Computed values

At the optB88-vdW level, a v_{C}[0] center (site 3 of 3) in monoclinic Ta3Ti2C5 (#12) (30-atom simulation cell) shows a DOS within ~0.4 eV of EF of 0.303 states/eV per atom.
According to rev-vdW-DF2, a two-dimensional crystal of rhombohedral gallium monotelluride (#160) (3-layer-thick film) has an average nearest-neighbor distance of 2.571 Å, a thickness d from the bottommost to the topmost atom of 21.80 Å and a mean interlayer spacing ⟨d⟩ of 8.394 Å.
At the LDA level, a Ga_{Al} center in tetragonal NbRu2Al (#123) (x_Ga = 25%) shows a DOS within ~0.4 eV of EF of 0.314 states/eV per atom.
At the PBE+D3(BJ) level, a Pb_{Bi} center in a sheet of BiSbTe3 (1 out of 4) shows a work function of 5.05 eV.
At the rev-vdW-DF2 level, a two-dimensional crystal of monoclinic SnPt2S6 (#12) (number of layers: 1) shows a formation energy per atom of -0.43 eV atom⁻¹.
At the SevenNet-l3i5 (machine-learned potential) level, orthorhombic TiTaAl4 (#38) shows a V/N of 16.1 Å³ per atom.
According to PBEsol, tetragonal Na2HF (#123) has a V/N of 12.9 Å³ per atom.
At the optB88-vdW level, a neutral Y vacancy in CaCu5-type YCu5 (P6/mmm) (36-atom cell, Cu-rich) (remark: doubtful: it includes the strain energy of another functional's geometry) shows a defect formation enthalpy ΔHf of 1.66 eV.
At the PBEsol level, monoclinic Na8Tl2ClF7Br2 (#6) shows a directional harmonic mean hole mass ⟨1/mh*⟩⁻¹ of 0.762 m0.
At the LDA level, a (001)-oriented surface of nickel (thickness t = 3.5 Å) shows a DOS within ~0.2 eV of EF of 1.753 states/eV per atom, a spin polarization near the Fermi level of -80.05 % and a maximum site-projected spin moment of 0.718 Bohr magnetons.
At the PBE level, a (11-20)-oriented surface of rhombohedral In2Al3As4Sb (#160) (thickness t = 4.3 Å) shows a surface energy σ of 0.41 J m⁻².
In the lab, bulk SrTe (Fm-3m) shows a smallest direct gap of 3.6 eV (optical spectroscopy). At the HSEsol level, a (110)-oriented surface of NaCl-type strontium monotelluride (thickness t = 7.0 Å) shows a computed min. direct gap of 1.656 eV.